Simulation summary

Tl4AgInH8 [Cmmm]
functional: PBEsol
electronic density of states near the Fermi level (within about 0.4 eV): 0.209 states/eV per atom

Ag2ZnSiH8 [P3m1]
functional: r2SCAN+D3(BJ)
electronic density of states near the Fermi level (within about 0.4 eV): 0.130 states/eV per atom

CeAsO4 [I41/a]
functional: PBEsol
remark: doubtful
electronic density of states near the Fermi level (within about 0.4 eV): 0.768 states/eV per atom
degree of spin polarisation around EF: 91.09 %

Nb3MoS8 [P-6m2]
functional: LDA
remark: doubtful
electronic density of states near the Fermi level (within about 0.4 eV): 0.529 states/eV per atom

Pt3In2 [P63/mmc], -1.5% axial strain in the [0001] direction
functional: LAK
remark: doubtful
electronic density of states near the Fermi level (within about 0.4 eV): 0.216 states/eV per atom

SiMo4Ge7 [Pm]
functional: r2SCAN
electronic density of states near the Fermi level (within about 0.4 eV): 0.119 states/eV per atom

WMo2ReS8 [P3m1], -1% biaxial strain in the (0001) plane
functional: PBE
electronic density of states near the Fermi level (within about 0.4 eV): 0.244 states/eV per atom
largest atomic spin magnetic moment: 0.000 Bohr magnetons

Co2NiSi6 [Cmcm]
functional: r2SCAN
electronic density of states near the Fermi level (within about 0.4 eV): 0.243 states/eV per atom

TaNbN2 [P-6], under biaxial strain of -1.5% in the (0001) plane
functional: PBE
electronic density of states near the Fermi level (within about 0.4 eV): 0.130 states/eV per atom
strain energy per atom: 10.50 meV/atom
avg. in-plane stress (+ = tension): -9.818 GPa

W2Ti2S7Se [Cm]
functional: PBE+D3(BJ)
electronic density of states near the Fermi level (within about 0.4 eV): 0.507 states/eV per atom

Mn2PtPd [Pmmm]
functional: optB86b-vdW
electronic density of states near the Fermi level (within about 0.4 eV): 0.530 states/eV per atom
largest atomic spin magnetic moment: 3.662 Bohr magnetons
lab value: Mn2PtPd (L1_0 (CuAu-I type), Pt/Pd disordered, P4/mmm): ordered moment 4.093 μB (for Mn, 296 K, neutron powder diffraction)

MnFe2PdNi8 [P4mm]
functional: PBE
electronic density of states near the Fermi level (within about 0.4 eV): 0.848 states/eV per atom
degree of spin polarisation around EF: -40.85 %
largest atomic spin magnetic moment: 3.247 Bohr magnetons

Ag3CuIn8 [C222], under biaxial strain of -3% in the (001) plane
functional: r2SCAN
remark: doubtful
electronic density of states near the Fermi level (within about 0.4 eV): 0.299 states/eV per atom
strain energy per atom: 20.50 meV/atom

Ti3CrMo2N6 [P-6]
functional: LAK
electronic density of states near the Fermi level (within about 0.4 eV): 0.224 states/eV per atom
degree of spin polarisation around EF: 37.67 %
largest atomic spin magnetic moment: 1.689 Bohr magnetons

A7 antimony
functional: AM05
remark: doubtful
electronic density of states near the Fermi level (within about 0.4 eV): 0.177 states/eV per atom

α-RhBi2
functional: r2SCAN+rVV10
electronic density of states near the Fermi level (within about 0.4 eV): 0.295 states/eV per atom